1. orthorhombic lithium thiogallate, gap: G0W0, wavelength: 589, thickness: 500: an independent-particle absorption spectrum (r2SCAN, shifted to G0W0's gap) calculated height of the onset of absorption above the band gap 0.05 eV, refractive index at 589 nm 2.14, birefringence at 589 nm 0.017
2. ScAlN2 [Pna21]: an independent-particle absorption spectrum (r2SCAN, shifted to HSE06's gap) calculated height of the onset of absorption above the band gap 0.20 eV, birefringence at 589 nm 0.040, refractive index at 589 nm 2.30
3. BiScO4 [I41md]: an independent-particle absorption spectrum (r2SCAN, shifted to HSE06's gap) calculated height of the onset of absorption above the band gap 0.76 eV
4. Ba2SeO5 [Pnma]: an independent-particle absorption spectrum (r2SCAN, shifted to HSE06's gap) calculated height of the onset of absorption above the band gap 0.76 eV, birefringence at 589 nm 0.068, refractive index at 589 nm 1.90
5. pyrochlore scandium pyrogermanate, gap: own, wavelength: 193, thickness: 500: r2SCAN calculated height of the onset of absorption above the band gap 0.12 eV, calculated Kane energy of the transition across the least direct gap 0.13 eV, refractive index at 193 nm 2.26, birefringence at 193 nm 0.000; vs measured: Sc2Ge2O7 (C2/m): refractive index = 1.847
6. wolframite-type magnesium tungstate [P2/c], gap: HSE06, wavelength: 1000, thickness: 500: an independent-particle absorption spectrum (r2SCAN, shifted to HSE06's gap) calculated height of the onset of absorption above the band gap 0.09 eV, refractive index at 1000 nm 2.10, birefringence at 1000 nm 0.102; vs measured: refractive index = 1.988 (at 633 nm, least principal value, prism coupler)
7. Hf2ZrN4 [Cmcm]: an independent-particle absorption spectrum (r2SCAN, shifted to HSE06's gap) calculated height of the onset of absorption above the band gap 0.81 eV, birefringence at 589 nm 0.823, refractive index at 589 nm 3.42
8. KCuZnTe2 [I-4m2]: an independent-particle absorption spectrum (r2SCAN+rVV10, shifted to HSE06's gap) calculated height of the onset of absorption above the band gap 0.47 eV, birefringence at 589 nm 0.036, refractive index at 589 nm 2.85
9. lutetium tantalate (LuTaO4) [P2/c]: an independent-particle absorption spectrum (r2SCAN, shifted to HSE06's gap) calculated height of the onset of absorption above the band gap 0.16 eV, birefringence at 589 nm 0.088, refractive index at 589 nm 2.07
10. Mg3TeO6 [R-3], gap: HSE06, wavelength: 193, thickness: 500: an independent-particle absorption spectrum (r2SCAN, shifted to HSE06's gap) calculated height of the onset of absorption above the band gap 0.44 eV, refractive index at 193 nm 2.14, birefringence at 193 nm 0.024
11. MgHfN2 [I41/amd]: an independent-particle absorption spectrum (r2SCAN, shifted to HSE06's gap) calculated height of the onset of absorption above the band gap 1.19 eV, birefringence at 589 nm 0.063, refractive index at 589 nm 2.78
12. Sr(IO3)2·H2O [P21/c], gap: own, wavelength: 589, thickness: 500: r2SCAN calculated height of the onset of absorption above the band gap 0.03 eV, calculated Kane energy of the transition across the least direct gap 0.26 eV, refractive index at 589 nm 1.78, birefringence at 589 nm 0.070
13. KTl3Se2 [C2/m]: an independent-particle absorption spectrum (r2SCAN, shifted to HSE06's gap) calculated height of the onset of absorption above the band gap 0.83 eV, birefringence at 589 nm 0.660, refractive index at 589 nm 3.53
14. zinc tungstate (ZnWO4) [P2/c], gap: HSE06, wavelength: 589, thickness: 500: an independent-particle absorption spectrum (r2SCAN, shifted to HSE06's gap) calculated height of the onset of absorption above the band gap 0.14 eV, refractive index at 589 nm 2.27, birefringence at 589 nm 0.152; vs measured: refractive index = 2.2
15. lutetium aluminum garnet (LuAG), gap: G0W0, wavelength: 193, thickness: 500: an independent-particle absorption spectrum (r2SCAN, shifted to G0W0's gap) calculated height of the onset of absorption above the band gap 0.56 eV, refractive index at 193 nm 1.92, birefringence at 193 nm 0.000; vs measured: refractive index = 1.84 (garnet, single crystal, at 633 nm)
16. hexagonal YGaO3 [P63cm]: an independent-particle absorption spectrum (r2SCAN, shifted to HSE06's gap) calculated height of the onset of absorption above the band gap 0.24 eV, birefringence at 589 nm 0.008, refractive index at 589 nm 1.94
17. scandium metaphosphate (ScP3O9) [Cc]: an independent-particle absorption spectrum (r2SCAN, shifted to HSE06's gap) calculated height of the onset of absorption above the band gap 0.05 eV, birefringence at 589 nm 0.017, refractive index at 589 nm 1.60
18. kagome-staircase manganese orthovanadate, gap: own, wavelength: 496, thickness: 200: r2SCAN+U calculated height of the onset of absorption above the band gap 0.07 eV, calculated Kane energy of the transition across the least direct gap 0.27 eV, refractive index at 496 nm 3.19, birefringence at 496 nm 0.426
19. CaSb2Te4 [R-3m]: an independent-particle absorption spectrum (r2SCAN, shifted to HSE06's gap) calculated height of the onset of absorption above the band gap 0.08 eV, birefringence at 589 nm 0.926, refractive index at 589 nm 5.44
20. PaTaO5 [Pbcm]: an independent-particle absorption spectrum (r2SCAN, shifted to HSE06's gap) calculated height of the onset of absorption above the band gap 0.45 eV, birefringence at 589 nm 0.112, refractive index at 589 nm 2.13